First-principles data

Formula & Symmetry & Method & Result & experiment \\
\hline
Li2FePuO6 & R3 & r2SCAN+U & energy above the convex hull 79 meV per atom; calculated density 6.38 g/cm3 & - \\
Mg6 Pt1 & Cmcm & r²SCAN & E$_{f}$ -0.3 eV per atom & Mg6 Pt1 (F-43m): formation enthalpy = -206.5 kJ/mol (powder, 298 K, solution calorimetry) \\